Nowotny–Juza LiMgAs, P = 20 GPa
functional: HSE03
computed band gap: 1.51 eV

rhombohedral NaNSe3 (No. 167)
functional: DFT (PBEsol)
computed band gap: 0.00 eV

α-B (R-3m)
functional: optB88-vdW
computed band gap: 1.52 eV
experimental value: B (phase not stated): band gap = 1.55 eV (298 K)

zinc-blende AlAs (No. 216), -1.5% [110] uniaxial strain
functional: GLLB-SC
computed band gap: 2.33 eV
experimental value: unstrained AlAs (F-43m): band gap = 2.2 eV (0 K)

tetragonal B2NAs (No. 115), biaxially strained by -2% in the (001) plane
functional: HSE06 hybrid DFT
computed band gap: 0.74 eV

Cu2CdGeTe4 (I-42m)
functional: PBEsol+D3(BJ)
computed band gap: 0.00 eV

cubic ZnSe, biaxially strained by +0.75% in the (001) plane
functional: DFT (PBE)
computed band gap: 1.11 eV
experimental value: unstrained ZnSe (zincblende, F-43m): band gap = 2.82 eV (direct)

trigonal AlBPSb (No. 156), P = 12 GPa
functional: PBE0
computed band gap: 1.70 eV

zinc-blende InP (No. 216)
functional: DFT (PBEsol)
computed band gap: 0.56 eV
experimental value: band gap = 1.42 eV (Varshni fit to 0 K)

rhombohedral Al4C3 (R-3m)
functional: HSE06 hybrid DFT
computed band gap: 2.19 eV
experimental value: band gap = 2.3 eV (single crystal, optical absorption)

rock-salt KF, P = 5 GPa
functional: HSE06 hybrid DFT
computed band gap: 9.05 eV
experimental value: KF (rocksalt, Fm-3m) at ambient pressure: band gap = 10.7 eV

V2C (P-3m1), on the lattice of Nb2C
functional: AM05
computed band gap: 0.00 eV
experimental value: unstrained VC0.5 (alloy, orthorhombic, Pbcn): band gap = 0 eV (a metal, no gap)